With DFT-PBEsol, we obtain for zinc-blende GaAs (F-43m) (+1.5% biaxial strain in the (001) plane) a volume of 23.0 Å³ per atom. Measurements on unstrained GaAs (F-43m) find a volume of 22.59 Å³/atom (diffraction). With DFT-PBE, we obtain for double perovskite O₆Pb₂SbSc a volume of 13.6 Å³ per atom. With PET-OMat-S (machine-learned potential), we obtain for Cd₃S₅Zn₂ (R3m, No. 160) (uniaxial [112̄0] strain of +1%) a volume of 23.8 Å³ per atom. Calculations on CHfN₃Zr₃ (R3m, No. 160) (uniaxial [11̄00] strain of +0.5%) with PET-OMat-S (machine-learned potential) yield a volume of 12.3 Å³ per atom. Calculations on molybdenum phosphide (P6̄m2, No. 187) (at a pressure of 5 GPa) with PET-MAD-S 1.6 (machine-learned potential) yield a volume of 14.1 Å³ per atom. As measured, MoP (P-6m2) at ambient pressure has a volume of 14.35 Å³/atom (diffraction). Calculations on CuO2 (Fd-3m) with MACE-MPA-0 (machine-learned potential) yield a volume of 11.6 Å³ per atom. In experiments on CuO2 (Fmmm), the volume is 18.93 Å³/atom (diffraction). Calculations on rutile tin dioxide with DFT-PBE yield a volume of 13.0 Å³ per atom. As measured, SnO2 (P42/mnm) has a volume of 11.91 Å³/atom (diffraction). With MEAM (force field), we obtain for CoPd (P3̄m1, No. 164) (biaxially strained by -2% in the (0001) plane) (remark: not the ground state) a volume of 12.7 Å³ per atom. Calculations on quartz (silica) (P3₂21, No. 154) (biaxially strained by -4.5% in the (0001) plane) with Tersoff (force field) yield a volume of 13.1 Å³ per atom. Experiment gives unstrained SiO2 (P3221) a volume of 12.56 Å³/atom (298 K, diffraction). With DFT-PBE, we obtain for HfN₂Zr (Pmmn, No. 59) a volume of 11.9 Å³ per atom. With PET-OMat-S (machine-learned potential), we obtain for O₅RuW (Amm2, No. 38) (biaxially strained by +1.5% in the (100) plane) a volume of 13.8 Å³ per atom. With BLYP, we obtain for Ag₄Cd₂PdZn (R3̄m, No. 166) a volume of 19.2 Å³ per atom. Calculations on PZT 50/50 (Pmm2, No. 25) with MACE-MPA-0+D3(BJ) (machine-learned potential) yield a volume of 14.0 Å³ per atom. With PET-OMat-S (machine-learned potential), we obtain for cesium hexafluorobismuthate (R3̄, No. 148) (biaxially strained by +1% in the (0001) plane) a volume of 21.4 Å³ per atom. In experiments on unstrained CsBiF6 (R-3), the volume is 18.78 Å³/atom (diffraction). With revPBE, we obtain for rutile TiO2 (P42/mnm) (+1% uniaxial strain along [100]) a volume of 10.9 Å³ per atom. In the lab, unstrained TiO2 (P42/mnm) shows a volume of 10.41 Å³/atom (diffraction). With DFT-PBEsol, we obtain for C₂GeSi (R3m, No. 160) a volume of 11.1 Å³ per atom.